Simulation summary

When unstrained LiPN2 (chalcopyrite, I-42d) is measured, a = 4.567, c = 7.14 Å. With DFT-PBEsol, we obtain for LiPN2 in I-42d (+1% uniaxial strain along [100]) a lattice constant c of 7.206 Å, a density of 2.929 g/cm³, a mean distance to the nearest neighbour of 1.756 Å, a shortest distance from Li to its first shell of neighbours of 2.093 Å, a longest distance from Li to its first shell of neighbours of 2.093 Å and a mean transverse strain of -0.237 %.
Calculations on rock salt SrO in Fm-3m (+1.5% biaxial strain parallel to (001)) with rigid-ion Morse (force field) yield an energy relative to the unstrained cell of 4.244 meV/atom and a mean in-plane stress, positive in tension of 2.550 GPa.
Calculations on rock salt BaTe in Fm-3m (-2% biaxial strain parallel to (001)) with DFT-PBEsol yield a Poisson's ratio (Hill average) of 0.282, a longitudinal speed of sound in a polycrystal of 3.407 km/s, a transverse speed of sound in a polycrystal of 1.877 km/s and an elastic Debye temperature of 181.4 K.
With DFT-PBEsol, we obtain for Li3As in Fm-3m a calculated smallest direct gap of 2.358 eV.
Calculations on Cd5Mg in P-62m with RPBE (remark: doubtful: it relaxed to a cell whose proportions differ from the given one's by over 8%) yield a density of states within about 0.4 eV of the Fermi level of 0.314 states/eV per atom.
With PET-OMAD-S (machine-learned potential), we obtain for Ca2N in R-3m (-1.5% biaxial strain parallel to (0001)) (remark: without LO-TO splitting) a top optical phonon of 420 cm⁻¹.
In the lab, AlTi3 (P63/mmc) at ambient pressure shows a bulk modulus of 113 GPa. Calculations on alpha2-AlTi3 (P = 1.5 GPa) with DFT-PBEsol yield a bulk modulus of 127 GPa.
With SCAN, we obtain for zinc-blende BeSe in F-43m (+2.4% uniaxial strain along [110]) an energy relative to the unstrained cell of 4.102 meV/atom and a uniaxial stress, positive in tension of 3.204 GPa.
Calculations on blue gold (In2Au) with DFT-PBEsol yield an electron-phonon coupling constant λ of 0.385 and an electrons' mean free path at 300 K of 15.56 nm.
In the lab, Ta (Im-3m) shows a bulk modulus of 197 GPa (polycrystal, 293 K). Calculations on Ta in Im-3m with LAK yield a bulk modulus of 192 GPa.
Calculations on YCsTe2 in R-3m with DFT-PBEsol yield a density of 5.246 g/cm³, a mean distance to the nearest neighbour of 3.241 Å, a lattice constant a of 4.461 Å, a lattice constant c of 26.29 Å and a mean distance from the Cs site to its 6 nearest neighbours of 3.728 Å.
With DFT-PBEsol, we obtain for B2 RuAl in Pm-3m a density of states within about 0.2 eV of the Fermi level of 0.778 states/eV per atom, a mean Fermi velocity of 5.671 10⁵ m/s, a Drude plasma energy (mean over directions) of 7.900 eV and a resistivity times mean free path, ρλ (mean over directions) of 5.506 10⁻¹⁶ Ω m².
Experiment gives unstrained ZnS (zincblende, F-43m) a band gap of 3.68 eV (300 K). With HSE06@PBE, we obtain for zinc-blende ZnS in F-43m (-1.5% uniaxial strain along [111]) a calculated smallest direct gap of 3.375 eV.
Calculations on Al2CuAg in P4/mmm with DFT-PBEsol yield a density of states within about 0.2 eV of the Fermi level of 0.372 states/eV per atom, a mean Fermi velocity of 8.801 10⁵ m/s, a Drude plasma energy (mean over directions) of 8.362 eV, a Drude plasma energy (in the basal plane) of 8.210 eV, a Drude plasma energy (along c) of 8.658 eV and a resistivity times mean free path, ρλ (mean over directions) of 7.457 10⁻¹⁶ Ω m².
Calculations on TiSiC2 in R3m (ε_[1-100] = +1%, uniaxial) with SCAN yield a calculated band gap of 1.5 eV.
Experiment gives unstrained Mo (Im-3m) a volume of 15.59 Å³/atom (diffraction). With DFT (r2SCAN), we obtain for Mo in Im-3m (-1.6% biaxial strain in the (001) plane) a volume of 15 Å³ per atom.
Calculations on Sr3CaS4 in Pm-3m with DFT-PBEsol yield a hole mass (harmonic mean over directions) of 0.487 m_e, a shear modulus (Hill average) of 36.00 GPa, a Young's modulus (Hill average) of 88.69 GPa, a highest zone-centre vibration of the computed cell of 232.9 cm⁻¹, an energy of mixing from CaS and SrS in the Fm-3m structure of 21.09 meV/atom and a Poisson's ratio (Hill average) of 0.232.
With GW (G0W0@PBE), we obtain for cubic perovskite CaCsF3 in Pm-3m a calculated smallest direct gap of 10.53 eV.
When CaS (Fm-3m) is measured, a = 5.689 Å (powder, X-ray diffraction) and the density is 2.602 g/cm³ (oldhamite, X-ray). Calculations on rock-salt CaS in Fm-3m with DFT-PBEsol yield a lattice constant a of 5.639 Å, a density of 2.672 g/cm³ and a mean distance to the nearest neighbour of 2.820 Å.
Calculations on BaLiAs in P63/mmc with DFT (LDA) yield an elastic constant C13 of 26.89 GPa, an elastic constant C33 of 63.34 GPa, an elastic constant C44 of 33.81 GPa, a Poisson's ratio (Hill average) of 0.207, a longitudinal speed of sound in a polycrystal of 4.209 km/s and a transverse speed of sound in a polycrystal of 2.559 km/s.
Calculations on zinc-blende BeS in F-43m with DFT-PBEsol yield a mean lattice thermal conductivity at 300 K of 182.5 W/(m K) and a mean lattice thermal conductivity at 300 K with a single isotope of each element of 202.1 W/(m K).
With DFT-PBEsol, we obtain for L12 Pt3Sn in Pm-3m a Poisson's ratio (Hill average) of 0.367, a longitudinal speed of sound in a polycrystal of 4.204 km/s, a transverse speed of sound in a polycrystal of 1.927 km/s and an elastic Debye temperature of 256.2 K.
Calculations on AlRuTi2 in P4/mmm with DFT-PBEsol yield an energy of formation of -0.5 eV per atom.
Calculations on ZnCdTe2 in R3m with DFT-PBEsol yield an elastic constant C33 of 81.13 GPa, an elastic constant C44 of 15.71 GPa, a Poisson's ratio (Hill average) of 0.324, a longitudinal speed of sound in a polycrystal of 3.444 km/s, a transverse speed of sound in a polycrystal of 1.756 km/s and an elastic Debye temperature of 186.5 K.
As measured, ZnO (P63mc) has a highest zone-centre phonon of 552 cm⁻¹ (the silent B1 mode, at 10 K, by inelastic neutron scattering, on a single crystal). Calculations on wurtzite ZnO in P63mc (+2.25% uniaxial strain along [0001]) with MACE-MPA-0 (machine-learned potential) (remark: without LO-TO splitting) yield a top optical phonon of 499 cm⁻¹.
Calculations on LuNaS2 in C2/m with DFT (LDA) yield a calculated band gap of 1.9 eV.
Experimentally, unstrained BN (F-43m) has a volume of 5.91 Å³/atom (diffraction). Calculations on zinc blende BN (-1% biaxial strain parallel to (110)) with DFT-PBEsol yield a volume of 6 Å³ per atom.
With DFT (LDA), we obtain for AlCu2Mo in F-43m a density of states within about 0.2 eV of the Fermi level of 1.132 states/eV per atom, a mean Fermi velocity of 2.006 10⁵ m/s and a largest spin moment on one atom of 0.000 μB.
When unstrained GaAs (F-43m) is measured, the thermal conductivity is 46 W/(m K) (typical value) and the thermal conductivity is 0.46 W/(cm K) (high resistivity). Calculations on GaAs (-3% biaxial strain parallel to (111)) with DFT-PBEsol yield a lowest optical phonon at the zone centre (negative if imaginary) of 276.7 cm⁻¹, a mean lattice thermal conductivity at 300 K of 38.99 W/(m K), a lattice thermal conductivity across the c axis at 300 K of 38.77 W/(m K), a lattice thermal conductivity along the c axis at 300 K of 39.42 W/(m K) and a mean lattice thermal conductivity at 300 K with a single isotope of each element of 40.01 W/(m K).
With DFT-PBEsol, we obtain for Cu2BeS2 in I4/mmm a volume of 14 Å³ per atom.
Calculations on delta-Ni2Al3 in P-3m1 (P = 6 GPa) with DFT-PBEsol yield a volume of 13 Å³ per atom.
In experiments on Li2Te (antifluorite, Fm-3m) at ambient pressure, a = 6.517 Å. In experiments on Li2Te (fluorite, Fm-3m) at ambient pressure, the density is 3.39 g/cm³ (X-ray). With DFT-PBEsol, we obtain for antifluorite Li2Te in Fm-3m (at 3 GPa) a lattice constant a of 6.253 Å, a density of 3.844 g/cm³, a mean distance to the nearest neighbour of 2.708 Å, a shortest distance from Li to its first shell of neighbours of 2.708 Å, a longest distance from Li to its first shell of neighbours of 2.708 Å and a change in volume of -8.785 %.